Q: What does EAM (force field) give for Ag₄Al₅Cu [No. 187] (remark: doubtful: it relaxed to a cell whose proportions differ from the given one's by over 8%; without LO-TO splitting)?
A: The highest Γ-point phonon frequency is 275 1/cm.

Task: estimate the BLYP result for CaCu4In [F-43m].
Answer: V/N 16.9 Å^3/atom

Q: What does DFT (PBEsol) give for BaCaAuP [F-43m] (remark: doubtful)?
A: The average electronic part of the relative permittivity is 24.11 and the static refractive index n(0) averaged over directions is 4.910.

Task: estimate the DFT (PBEsol) result for Ag₂CrInO₄ [No. 12] (remark: not the ground state; doubtful: the gap is so narrow that the bands may be inverted).
Answer: m_e* 0.67 m_0

Q: What does r2SCAN+rVV10 give for YNi2B2C [I4/mmm] (+2.4% biaxial strain in the (100) plane, other dimensions held)?
A: The D(E) averaged from about 0.2 eV below to about 0.2 eV above E_F is 0.531 states/eV per atom.

Q: What does vdW-DF-cx give for zirconium tetrachloride [No. 121]?
A: The V/N is 31.1 Å^3/atom.
As measured, ZrCl4 (P2/c) has a volume of 27.82 Å³/atom (diffraction).

Q: What does HSE06 hybrid DFT give for Ni₂Ti [No. 63] (+1% uniaxial strain along [010])?
A: The lowest zone-centre optic mode frequency (negative when imaginary) is 79.36 1/cm.

Task: estimate the DFT (PBEsol) result for Mo4WRu3 [P4/mmm] (on the lattice of Ti4WRu3).
Answer: D(E) averaged from about 0.2 eV below to about 0.2 eV above E_F 1.647 states/eV per atom

Task: estimate the r2SCAN meta-GGA result for Cd₃Se₅Sn₃Te [No. 156].
Answer: m_e* 0.81 m_0

Q: What does PET-OMat-S (machine-learned potential) give for CoNiZn2 [P4/mmm] (remark: without LO-TO splitting)?
A: The highest Γ-point phonon frequency is 259 1/cm.

Task: estimate the PET-OMAD-S (machine-learned potential) result for In₈P₅Sb₃ [No. 6] (remark: without LO-TO splitting).
Answer: highest Γ-point phonon frequency 315 1/cm

Q: What does r2SCAN meta-GGA give for zinc silicon arsenide [No. 160] (+2% biaxial strain in the (11-20) plane) (remark: without LO-TO splitting)?
A: The highest Γ-point phonon frequency is 426 1/cm.

Q: What does HISS+SOC give for Cu₂Nb [No. 191]?
A: The lowest zone-centre optic mode frequency (negative when imaginary) is 107.3 1/cm.

Q: What does HSE06 hybrid DFT give for AlCu₅ [No. 216]?
A: The lowest zone-centre optic mode frequency (negative when imaginary) is -36.15 1/cm.

Q: What does r2SCAN meta-GGA give for Co6Zn3Si2Ge [Cmmm] (+1% biaxial strain in the (001) plane)?
A: The V/N is 11.1 Å^3/atom.

Q: What does PET-MAD-S 1.6 (machine-learned potential) give for NScZr [No. 187] (+1.5% biaxial strain in the (11-20) plane, other dimensions held)?
A: The lowest zone-centre optic mode frequency (negative when imaginary) is 47.64 1/cm.